Computed values

monoclinic yttrium scandium selenide YSc2Se4 [P2/m, monoclinic]; DFT (r2SCAN); Re(ε) at 633 nm: 5.4; ε2 at 633 nm: 0.92
tetragonal Mg4MnTe4S [I-4, tetragonal]; r2SCAN+rVV10 shifted to the HSE06 gap; photon energy at which the direct absorption coefficient reaches 1 μm⁻¹: 3.34 eV; calculated absorption onset relative to the band gap: 0.12 eV; photon energy at which the direct absorption coefficient reaches 10 μm⁻¹: 4.10 eV; coefficient of direct absorption for 589 nm light: 0.00 per μm; photovoltaic efficiency limit of a 0.5 μm film from direct optical transitions: 2.1 %
monoclinic silica [C2/c, monoclinic]; DFT (r2SCAN); Eg (r2SCAN, no SOC): 6.40 eV; vs observed: SiO2 (α-quartz, P3121): band gap = 8.9 eV
monoclinic sodium yttrium scandium oxide Na2YScO4 [P2/m, monoclinic]; DFT (r2SCAN); ΔEf: -3.05 eV atom⁻¹
YMg3Ga2 [Immm]; DFT (r2SCAN); principal EFG component Vzz at the Y site: 6.39 ×10²¹ V/m²; EFG asymmetry (Y): 0.21
rhombohedral intermetallic BaAu4In2Ga [R-3m, rhombohedral]; DFT (r2SCAN); bare intraband plasma frequency ħω_p: 4.96 eV; unscreened plasma energy (minimum over polarisation directions): 2.28 eV; energy of the lowest plasmon mode: 10.41 eV; Q_LSP (−ε′/ε″) at 633 nm: 0.38; solar absorptance αs (opaque): 31 %; visible light transmittance of a 10 nm film: 19 %
hexagonal scandium cobalt boride ScCo3B2 [P6/mmm, hexagonal]; DFT (r2SCAN); interband imaginary permittivity ε″ at 3 eV: 12; interband imaginary permittivity ε″ at 5 eV: 8.1
tetragonal strontium zinc antimonide SrZnSb2 [I4/mmm, tetragonal]; r2SCAN+rVV10; interband imaginary permittivity ε″ at 0.5 eV: 17; interband imaginary permittivity ε″ at 0.75 eV: 11; interband imaginary permittivity ε″ at 1 eV: 9.9; interband imaginary permittivity ε″ at 1.25 eV: 4.2; interband imaginary permittivity ε″ at 1.5 eV: 3.1; interband imaginary permittivity ε″ at 2 eV: 4.0
Y5Si2As2 [Cmce]; DFT (r2SCAN); reflectance at 450 nm: 37 %; reflectance at 550 nm: 41 %; reflectance at 633 nm: 43 %; reflectance at 650 nm: 43 %
cubic triiron silicide [Pm-3m, cubic]; DFT (r2SCAN); shear modulus: 79.5 GPa; E: 206 GPa; Poisson's ratio σ: 0.30; mass per unit volume: 6.98 g/cm3; incompressibility K: 169 GPa; elastic anisotropy index Aᵁ: 2.2; vs observed: Fe3Si (Fm-3m): shear modulus = 88 GPa (experimental value quoted from Rausch and Kayser), Young's modulus = 228 GPa (experimental value quoted from Rausch and Kayser), density = 7.191 g/cm³ (single crystal, 293 K)
tetragonal intermetallic ScMgRh [I4mm, tetragonal]; DFT (r2SCAN); DOS at EF: 0.20 per eV per atom
monoclinic thallium strontium niobium sulfide TlSrNbS4 [P21/m, monoclinic]; hybrid DFT (HSE06); calculated min. direct gap: 2.97 eV; calculated band gap with SOC: 2.96 eV; calculated lowest direct bandgap including spin-orbit interaction: 2.96 eV
C16H32CuN14O6 [P-1]; r2SCAN+rVV10; net magnetic moment μ: 0.01 μB/atom
monoclinic Na3ReO4(OH)2 [P21/m, monoclinic]; r2SCAN shifted to the HSE06 gap; refractive index n for 589 nm light polarised at 19° to the c axis: 1.84; index of refraction along b at a wavelength of 589 nm: 1.89; n (λ = 589 nm, E at 46° to a): 1.99
orthorhombic potassium sodium aluminum antimonide K2NaAlSb2 [Ibam, orthorhombic]; r2SCAN+rVV10; 3p-projected electron count per K site in the occupied bands: 6.0; occupied K 3p band centre relative to the VBM: -14.65 eV; 3p-projected electron count per Al site in the occupied bands: 2.0; 5s-projected electron count per Sb site in the occupied bands: 1.6; occupied Sb 5s band centre relative to the VBM: -8.31 eV; 5p-projected electron count per Sb site in the occupied bands: 4.3
rhombohedral sodium strontium arsenide Na4SrAs2 [R-3m, rhombohedral]; r2SCAN+rVV10 shifted to the HSE06 gap; calculated absorption onset relative to the band gap: 0.10 eV; photon energy at which the direct absorption coefficient reaches 10 μm⁻¹: 2.30 eV; coefficient of direct absorption for 589 nm light: 7.9 per μm; photovoltaic efficiency limit of a 0.5 μm film from direct optical transitions: 29.8 %